{"compound": "Ta2Bi2O7", "space_group": "Fd-3m, No. 227", "method": "PET-OMat-S (machine-learned potential)", "vL (polycrystal) [km s⁻¹]": 4.663, "transverse acoustic velocity vT in polycrystalline form [km s⁻¹]": 1.905, "Debye temperature (elastic) [K]": 265.1}
{"compound": "Nb7Ge", "space_group": "Pm-3, No. 200", "method": "PET-OMat-S (machine-learned potential)", "vL (polycrystal) [km s⁻¹]": 5.351, "transverse acoustic velocity vT in polycrystalline form [km s⁻¹]": 2.595, "Debye temperature (elastic) [K]": 330.6}
{"compound": "SnInAg", "space_group": "F-43m, No. 216", "method": "PET-OMat-S (machine-learned potential)", "vL (polycrystal) [km s⁻¹]": 2.871, "transverse acoustic velocity vT in polycrystalline form [km s⁻¹]": 1.159, "Debye temperature (elastic) [K]": 133.1}
{"compound": "NaCrF6", "space_group": "Fm-3m", "method": "PET-OMat-S (machine-learned potential)", "vL (polycrystal) [km s⁻¹]": 3.973, "transverse acoustic velocity vT in polycrystalline form [km s⁻¹]": 2.087, "Debye temperature (elastic) [K]": 267.7}
{"compound": "NbAlPb2O6", "space_group": "Fm-3m, No. 225", "method": "PET-OMat-S (machine-learned potential)", "vL (polycrystal) [km s⁻¹]": 5.785, "transverse acoustic velocity vT in polycrystalline form [km s⁻¹]": 3.179, "Debye temperature (elastic) [K]": 454.8}
{"compound": "Pd7Ti", "space_group": "Fm-3m, No. 225", "system": "P = 3 GPa", "method": "SevenNet-l3i5 (machine-learned potential)", "vL (polycrystal) [km s⁻¹]": 5.173, "transverse acoustic velocity vT in polycrystalline form [km s⁻¹]": 2.395, "Debye temperature (elastic) [K]": 324.7}
{"compound": "Zn6TiSc5", "space_group": "Immm, No. 71", "method": "DFT-PBEsol", "vL (polycrystal) [km s⁻¹]": 5.351, "transverse acoustic velocity vT in polycrystalline form [km s⁻¹]": 2.976, "Debye temperature (elastic) [K]": 380.5}
{"compound": "Ni3Pd3Mn2", "space_group": "Pmmm, No. 47", "method": "DFT-r2SCAN", "vL (polycrystal) [km s⁻¹]": 5.339, "transverse acoustic velocity vT in polycrystalline form [km s⁻¹]": 2.841, "Debye temperature (elastic) [K]": 400.9}
{"compound": "NiPdFe", "space_group": "C2/m, No. 12", "method": "DFT-PBEsol", "vL (polycrystal) [km s⁻¹]": 5.582, "transverse acoustic velocity vT in polycrystalline form [km s⁻¹]": 2.806, "Debye temperature (elastic) [K]": 406.6}
{"compound": "NbS", "space_group": "I4_1md, No. 109", "method": "DFT (LDA)", "vL (polycrystal) [km s⁻¹]": 7.137, "transverse acoustic velocity vT in polycrystalline form [km s⁻¹]": 3.943, "Debye temperature (elastic) [K]": 530.7}
{"compound": "Ru3V", "space_group": "Pm-3m, No. 221", "method": "PET-OMat-S (machine-learned potential)", "vL (polycrystal) [km s⁻¹]": 6.268, "transverse acoustic velocity vT in polycrystalline form [km s⁻¹]": 3.365, "Debye temperature (elastic) [K]": 467.3}
{"compound": "CsCl-type CoTi", "observed": "Debye temperature 400 K (from elastic constants, quoted from Siethoff)", "method": "EAM (force field)", "vL (polycrystal) [km s⁻¹]": 5.199, "transverse acoustic velocity vT in polycrystalline form [km s⁻¹]": 2.190, "Debye temperature (elastic) [K]": 304.6}
{"compound": "W2HfTa", "space_group": "Fm-3m, No. 225", "system": "lattice fixed to that of TaNbW2", "method": "PET-MAD-S 1.6 (machine-learned potential)", "vL (polycrystal) [km s⁻¹]": 3.933, "transverse acoustic velocity vT in polycrystalline form [km s⁻¹]": 1.772, "Debye temperature (elastic) [K]": 231.8}
{"compound": "Heusler FeCo2Si", "method": "PET-OMat-S (machine-learned potential)", "vL (polycrystal) [km s⁻¹]": 6.016, "transverse acoustic velocity vT in polycrystalline form [km s⁻¹]": 2.956, "Debye temperature (elastic) [K]": 443.2}
{"compound": "Au3Ti", "space_group": "Pm-3m, No. 221", "method": "MACE-MPA-0 (machine-learned potential)", "vL (polycrystal) [km s⁻¹]": 3.299, "transverse acoustic velocity vT in polycrystalline form [km s⁻¹]": 1.218, "Debye temperature (elastic) [K]": 157.8}
{"compound": "GaB2P3", "space_group": "Imm2, No. 44", "method": "DFT-PBEsol", "vL (polycrystal) [km s⁻¹]": 8.635, "transverse acoustic velocity vT in polycrystalline form [km s⁻¹]": 5.351, "Debye temperature (elastic) [K]": 729.3}
{"compound": "Mn2Ir4InAl", "space_group": "P4/mmm", "method": "DFT-r2SCAN", "vL (polycrystal) [km s⁻¹]": 4.905, "transverse acoustic velocity vT in polycrystalline form [km s⁻¹]": 2.592, "Debye temperature (elastic) [K]": 353.4}
{"compound": "Ga2Np", "space_group": "Fd-3m, No. 227", "method": "DFT-r2SCAN", "remark": "doubtful", "vL (polycrystal) [km s⁻¹]": 3.700, "transverse acoustic velocity vT in polycrystalline form [km s⁻¹]": 2.117, "Debye temperature (elastic) [K]": 258.2}
{"compound": "Hg4Se3S", "space_group": "P-43m", "method": "DFT-PBEsol", "vL (polycrystal) [km s⁻¹]": 3.028, "transverse acoustic velocity vT in polycrystalline form [km s⁻¹]": 1.343, "Debye temperature (elastic) [K]": 148.4}
{"compound": "WV", "space_group": "Pm-3m, No. 221", "method": "DFT-r2SCAN", "vL (polycrystal) [km s⁻¹]": 4.945, "transverse acoustic velocity vT in polycrystalline form [km s⁻¹]": 1.995, "Debye temperature (elastic) [K]": 276.4}
{"compound": "AuCu7", "space_group": "Fm-3m", "method": "GFN1-xTB (tight binding)", "vL (polycrystal) [km s⁻¹]": 3.439, "transverse acoustic velocity vT in polycrystalline form [km s⁻¹]": 1.482, "Debye temperature (elastic) [K]": 204.4}
{"compound": "ZnBr3", "space_group": "C2, No. 5", "system": "lattice fixed to that of CdBr3", "method": "DFT-PBEsol", "remark": "doubtful", "vL (polycrystal) [km s⁻¹]": 1.226, "transverse acoustic velocity vT in polycrystalline form [km s⁻¹]": 0.850, "Debye temperature (elastic) [K]": 83.97}
{"compound": "Cd3Zr", "space_group": "Pm-3m, No. 221", "method": "MACE-MPA-0 (machine-learned potential)", "vL (polycrystal) [km s⁻¹]": 3.891, "transverse acoustic velocity vT in polycrystalline form [km s⁻¹]": 2.241, "Debye temperature (elastic) [K]": 266.0}
{"compound": "Heusler InCo2Fe", "space_group": "Fm-3m, No. 225", "method": "SevenNet-0 (machine-learned potential)", "vL (polycrystal) [km s⁻¹]": 5.314, "transverse acoustic velocity vT in polycrystalline form [km s⁻¹]": 2.187, "Debye temperature (elastic) [K]": 311.2}
{"compound": "Cu7Ag", "space_group": "Fm-3m", "method": "EAM (force field)", "vL (polycrystal) [km s⁻¹]": 3.942, "transverse acoustic velocity vT in polycrystalline form [km s⁻¹]": 1.519, "Debye temperature (elastic) [K]": 220.0}
{"compound": "Au5PtCoFe", "space_group": "Pmm2, No. 25", "method": "DFT-PBEsol", "vL (polycrystal) [km s⁻¹]": 3.747, "transverse acoustic velocity vT in polycrystalline form [km s⁻¹]": 1.562, "Debye temperature (elastic) [K]": 211.3}
{"compound": "Al6Mn2LuLa", "space_group": "Fm-3m, No. 225", "method": "MACE-MPA-0 (machine-learned potential)", "vL (polycrystal) [km s⁻¹]": 5.535, "transverse acoustic velocity vT in polycrystalline form [km s⁻¹]": 3.166, "Debye temperature (elastic) [K]": 391.9}
{"compound": "InMo4Ti", "space_group": "F-43m, No. 216", "method": "PET-OMat-S (machine-learned potential)", "vL (polycrystal) [km s⁻¹]": 5.407, "transverse acoustic velocity vT in polycrystalline form [km s⁻¹]": 2.587, "Debye temperature (elastic) [K]": 334.4}
{"compound": "NiMn4InSe8", "space_group": "F-43m, No. 216", "method": "PET-OMat-S (machine-learned potential)", "vL (polycrystal) [km s⁻¹]": 3.932, "transverse acoustic velocity vT in polycrystalline form [km s⁻¹]": 1.939, "Debye temperature (elastic) [K]": 231.8}
{"compound": "InCuPdHf", "space_group": "F-43m, No. 216", "method": "PET-OMat-S (machine-learned potential)", "vL (polycrystal) [km s⁻¹]": 4.022, "transverse acoustic velocity vT in polycrystalline form [km s⁻¹]": 1.835, "Debye temperature (elastic) [K]": 238.7}
{"compound": "double perovskite NiMoBa2O6", "space_group": "Fm-3m, No. 225", "method": "CHGNet 0.3.0 (machine-learned potential)", "remark": "not the ground state", "vL (polycrystal) [km s⁻¹]": 5.201, "transverse acoustic velocity vT in polycrystalline form [km s⁻¹]": 2.586, "Debye temperature (elastic) [K]": 360.6}
{"compound": "ZnFeMnW", "space_group": "F-43m, No. 216", "system": "lattice fixed to that of WMnFeAl", "method": "MACE-MPA-0 (machine-learned potential)", "vL (polycrystal) [km s⁻¹]": 5.186, "transverse acoustic velocity vT in polycrystalline form [km s⁻¹]": 2.426, "Debye temperature (elastic) [K]": 348.3}